Calculated properties

| compound | symmetry | system | theory | result | expt. |
|---|---|---|---|---|---|
| MnP-type PdSi | Pnma | at 1.5 GPa | PBEsol | unit-cell parameter a 5.530 Å; lattice constant b 3.439 Å; c lattice constant 6.063 Å; crystallographic density D_x 7.747 g/cm3; average nearest-neighbor distance ⟨d_NN⟩ 2.426 Å; minimum Pd–neighbor distance d_min 2.426 Å | PdSi (MnP type, Pnma) at ambient pressure: density = 7.76 g/cm³; PdSi (Pnma): a = 5.617, b = 3.391, c = 6.153 Å (diffraction, on the paper's own axes) |
| B20 NiSi | P213 | -1.5% uniaxial strain along [111] | PBE | unit-cell parameter a 4.511 Å; crystallographic density D_x 6.279 g/cm3; average nearest-neighbor distance ⟨d_NN⟩ 2.363 Å; shortest Si–neighbor distance in the first coordination shell 2.341 Å; longest Si–X distance (X = first-shell neighbor) 2.453 Å; avg. transverse strain ε_T 0.514 % | unstrained NiSi (orthorhombic, Pnma): density = 5.92 g/cm³ (theoretical density) |
| Cs2AgGaCl6 | P-3m1, trigonal | +0.8% uniaxial strain along [0001] | PBE | unit-cell parameter a 7.401 Å; c lattice constant 6.790 Å; crystallographic density D_x 3.382 g/cm3; average nearest-neighbor distance ⟨d_NN⟩ 2.707 Å; shortest Ag–neighbor distance in the first coordination shell 2.782 Å; longest Ag–X distance (X = first-shell neighbor) 2.782 Å | - |
| FeB-type TiSi | Pnma, orthorhombic | +0.5% uniaxial strain along [010] | PBEsol | unit-cell parameter a 6.437 Å; lattice constant b 3.640 Å; c lattice constant 4.961 Å; crystallographic density D_x 4.340 g/cm3; average nearest-neighbor distance ⟨d_NN⟩ 2.470 Å; shortest Si–neighbor distance in the first coordination shell 2.396 Å | TiSi (Pnma): a = 6.55, b = 3.64, c = 4.99 Å (published cell of synthetic TiSi, on the paper's own axes); unstrained TiSi (orthorhombic, Pnma): density = 4.24 g/cm³ |